First-principles data

ruthenium manganese sulfide (RuMn3S6) in R-3 was studied in HSE06 (remark: not the ground state), where its density of states within about 0.4 eV of the Fermi level equals 0.263 states/eV per atom, its spin polarisation near the Fermi level equals 88.36 % and its largest spin moment on one atom equals 3.652 μB.
A palladium atom occupying an iridium lattice site (Pd_Ir) in B2 IrAl (1 in every 16 substituted) was studied in HSE06, where its density of states within about 0.4 eV of the Fermi level equals 0.224 states/eV per atom.
Within r2SCAN+D3(BJ), the neutral chlorine vacancy (V_Cl) (site 2 of 3) in tantalum(IV) chloride (TaCl4) in C2/m (40-atom supercell, Cl-rich conditions) is found to have a formation energy of 3.54 eV.
Na3LiMn2Br4Cl4 in Pm was studied in PBEsol+DMFT, where its largest lasting moment of a d shell in the paramagnet equals 4.879 μB and its largest instantaneous moment of a d shell equals 4.890 μB.
A neutral palladium-on-sulfur antisite (Pd_S) in palladium sulfide (Pd6S) in P-31c (42 atoms/cell) was studied in r2SCAN, where its mean outward shift of the defect site's first shell of neighbours equals 0.218 Å and its largest shift of a host atom equals 0.230 Å.
The neutral rhodium vacancy (V_Rh) in lanthanum rhodium germanide (La2RhGe) in Amm2 (24 atoms/cell) was studied in PBEsol, where its density of states within about 0.4 eV of the Fermi level equals 0.837 states/eV per atom.
Within r2SCAN, scandium aluminum telluride (ScAl3Te6) in R3 is found to have a transverse speed of sound in a polycrystal of 2.058 km/s and an elastic Debye temperature of 224.2 K.
In experiments on MoS2 (2H, P63/mmc), the hole mass is 0.8 m_e (in the basal plane, 20 K, ARPES). 3R-molybdenum(IV) sulfide in R3m was studied in GLLB-SC, where its hole mass (harmonic mean over directions) equals 0.733 m_e.
Within r2SCAN, the neutral indium vacancy (V_In) (next to 4 Se) in CuIn5S4Se4 in P-42m (28 atoms/cell) is found to have a mean outward shift of the defect site's first shell of neighbours of -0.520 Å and a largest shift of a host atom of 0.638 Å.
The neutral molybdenum vacancy (V_Mo) (15-fold site) in intermetallic Mo4Cr3 in P6/mmm (28 atoms/cell) was studied in r2SCAN+rVV10, where its density of states within about 0.4 eV of the Fermi level equals 0.860 states/eV per atom.
Within MACE-MPA-0 (machine-learned potential), Sn2SO3 in R-3m is found to have a formation energy of -1.28 eV per atom.
A neutral Ca vacancy in CaZnSi2N4 in I-4 (40-atom cell, from the pure elements) was studied in r2SCAN+D3(BJ)-ATM, where its formation energy equals 6.85 eV.
Within PBEsol, a nickel atom occupying a bismuth lattice site (Ni_Bi) (site 2 of 2) in bismuth orthotantalate (BiTaO4) in P-1 (x_Ni = 25%) is found to have a net spin moment of the cell of 1 μB and a largest spin moment on one atom of 0.582 μB.
A (11-20) slab of titanium niobium carbide (TiNb3C3) in R3m (thickness t = 7.7 Å) was studied in r2SCAN, where its surface energy equals 3.22 J/m².
ruthenium phosphide (RuP3) in P-1 was studied in PBEsol+DMFT, where its largest lasting moment of a d shell in the paramagnet equals 0.009 μB and its largest instantaneous moment of a d shell equals 1.392 μB.
Within PET-OMat-S (machine-learned potential), the neutral indium vacancy (V_In) (site 1 of 2) in indium aluminum phosphide (In2AlP3) in P21 (24-atom supercell, elemental reference states) is found to have a formation energy of 4.07 eV.
Experimentally, undoped Hf3N4 (I-43d) has a band gap of 1.8 eV (at an unstated temperature, by x-ray absorption and emission). W substituting for Hf in cubic Hf3N4 in I-43d (1 in 12) was studied in r2SCAN-L, where its calculated widest gap near the Fermi level equals 0.650 eV and its calculated gap between filled and empty levels equals 0.000 eV.
Within PBEsol, intermetallic NbFeIrNi in Pmmm is found to have a density of states within about 0.4 eV of the Fermi level of 0.661 states/eV per atom, a spin polarisation near the Fermi level of -36.35 % and a largest spin moment on one atom of 1.772 μB.
Within HISS, a (001) slab of intermetallic Mg4Co in C2/c (thickness t = 11.7 Å) (remark: doubtful: it includes the strain energy of another functional's geometry) is found to have a surface energy of 0.92 J/m².
A (001) slab of calcium fluorotitanate (CaTiF6) in Fm-3m (thickness t = 16.5 Å) was studied in r2SCAN+D3(BJ), where its surface energy equals 0.37 J/m².
Within HSE06, KNa2AsI6 in R3 is found to have a calculated widest gap near the Fermi level of 3.379 eV and a calculated gap between filled and empty levels of 3.379 eV.
Measurements on InP (F-43m) find a surface energy of 0.86 J/m² ((110) face, fracture surface energy). A (001) slab of indium(III) phosphide (InP) in P42/mnm (thickness t = 14.6 Å) was studied in r2SCAN+D3(BJ), where its surface energy equals 0.82 J/m².
intermetallic W5Ag2 in C2/m was studied in r2SCAN, where its density of states within about 0.2 eV of the Fermi level equals 0.483 states/eV per atom.
Within PET-MAD-S 1.6 (machine-learned potential), the (100) surface of InAl4Sb5 in I-4m2 (8.8 Å film) is found to have a surface energy of 0.61 J/m².
A neutral tungsten-on-ruthenium antisite (W_Ru) in intermetallic WRuCo2 in P4/mmm (32-atom supercell, elemental reference states) was studied in TM (remark: doubtful: it includes the strain energy of another functional's geometry), where its formation energy equals 0.69 eV.
A (10-10) slab of intermetallic Pd6AlSn2 in P-62m (thickness t = 18.2 Å) was studied in HSE06, where its work function equals 4.57 eV.
The neutral barium vacancy (V_Ba) in BaO8Cl2 in Fddd (44 atoms/cell) was studied in r2SCAN, where its mean outward shift of the defect site's first shell of neighbours equals 0.051 Å and its largest shift of a host atom equals 0.108 Å.
An indium atom occupying a gold lattice site (In_Au) in intermetallic MgAu2Sn in P4/mmm (1 in every 16 substituted) was studied in EV93, where its density of states within about 0.4 eV of the Fermi level equals 0.326 states/eV per atom.
Within rVV10, Pd3V2S8 in P-3m1 is found to have a bulk modulus of 19 GPa.
A phosphorus atom occupying an oxygen lattice site (P_O) in Sr3SiO in Pnma (x_P = 25%) was studied in PBEsol (remark: doubtful), where its net spin moment of the cell equals 0.496 μB and its largest spin moment on one atom equals 0.067 μB.
A cadmium atom occupying a thallium lattice site (Cd_Tl) in TlO4Br in Pnma (1 in every 4 substituted) was studied in PBEsol (remark: doubtful), where its net spin moment of the cell equals 0.332 μB and its largest spin moment on one atom equals 0.061 μB.
Within HSE06, a (001)-oriented slab of intermetallic VCuAl (thickness ≈ 8 Å, Au substituted for the outermost Cu) is found to have a calculated band gap of 0.00 eV.